BeCdSi2P4 (C2), no spin by HSE06 → volume 18.8 Å³/atom
Al₂CoHf (#63) by LDA → volume 14.7 Å³/atom
Ti₄ON₃ (#221) by r2SCAN → volume 9.5 Å³/atom
SrBi2 (P21/m) by r2SCAN → volume 34.7 Å³/atom
CoSbSe (#198) by r2SCAN+rVV10 → volume 17.9 Å³/atom
BiNiHf (#51) by r2SCAN → volume 22.4 Å³/atom
ZnCd₂Hg₂Te₅ (#119) by r2SCAN → volume 33.9 Å³/atom
strontium iodide (#61) by r2SCAN → volume 42.7 Å³/atom; vs lab value: volume = 41.45 Å³/atom (diffraction)
Ru4AlGe3 (R3) by r2SCAN → volume 14.1 Å³/atom
Nb₁₅TaMg₃₂O₇₂ (#143) by r2SCAN → volume 10.8 Å³/atom
Nb₃HfC₄ (#166) by r2SCAN → volume 11.5 Å³/atom
BeNa₂SiO₄ (#14) by r2SCAN → volume 10.7 Å³/atom; vs lab value: BeNa2SiO4 (Pca21): volume = 10.51 Å³/atom (diffraction)
ZrOsP (Pnma) by r2SCAN → volume 15.4 Å³/atom
Al₆C₃N₂ (#166) by r2SCAN → volume 10.8 Å³/atom; vs lab value: volume = 11.08 Å³/atom (diffraction)
Cu₂SiSeS₂ (#44) by r2SCAN+rVV10 → volume 18.3 Å³/atom
RhNiAs₆ (#12) by r2SCAN+rVV10 → volume 18.5 Å³/atom